DFT results

Calculations on Ga6P4AsSb [P3m1] with DFT (PBEsol) (remark: doubtful) yield a c-axis phonon thermal conductivity κ_ph at T = 300 K of 8.729 W/(m·K).
With DFT (PBEsol), we obtain for orthorhombic Cu1 K1 Te1 [No. 63] a wavenumber of the lowest-lying optical phonon at the Brillouin zone centre (negative if imaginary) of 13.50 1/cm, an orientationally averaged electronic relative permittivity ε_r,∞ of 4.262 and a mean long-wavelength refractive index of 2.064.
Calculations on monoclinic Ag2 Br2 Cl2 Hg1 [No. 5] (+2.25% [001]/[010] shear strain) with HSE06 hybrid DFT yield a calculated lowest direct bandgap of 2.553 eV.
Calculations on Cs2Na3LiF6 [C2] with r2SCAN+D3(BJ)-ATM yield an electron effective mass m* of 0.53 m_e.
Calculations on cubic Ag1 Sb1 Sn1 [No. 216] with HSE06 hybrid DFT yield a calculated energy band gap of 0.0 eV.
With vdW-DF-cx, we obtain for rhombohedral Bi1 O3 Ti1 [No. 167] a N(E) within ~0.2 eV of E_F of 0.438 states/eV per atom.
With MS2, we obtain for WC-type MoC (+2% (10-10) biaxial strain) a N(E) within ~0.2 eV of E_F of 0.207 states/eV per atom, an average v_F of 5.379 10⁵ m/s, a strain energy of 19.82 meV/atom and an average in-plane stress (σ_xx + σ_yy)/2 (tensile > 0) of 15.13 GPa.
Calculations on monoclinic Ge1 Na2 Pb1 Se4 [No. 8] (+0.75% (010) biaxial strain) with SevenNet-l3i5 (machine-learned potential) yield a cell volume per atom of 27 A^3/atom.
With PET-OMAD-S (machine-learned potential), we obtain for PtSe [R3m] (+2% biaxial strain in the (0001) plane) a cell volume per atom of 19 A^3/atom.
Calculations on rock-salt BaO [No. 225] with EV93 yield an orientationally averaged electronic relative permittivity ε_r,∞ of 4.013, a mean long-wavelength refractive index of 2.003 and a signed birefringence (n_ε − n_ω) of 0.000. Experimentally, it has an electronic permittivity of 4 (298 K) and a refractive index of 1.9841 (cubic, single crystal, at 589 nm, 298 K).
Calculations on In7AlN8 [P3m1] with SCAN0 yield a calculated energy band gap of 1.8 eV.
With HSE06 hybrid DFT, we obtain for CdI2-type GeI₂ (+1.5% (0001) biaxial strain) a calculated lowest direct bandgap of 2.606 eV. Measurements on unstrained GeI2 (P-3m1) find a band gap of 2.59 eV (optical measurement).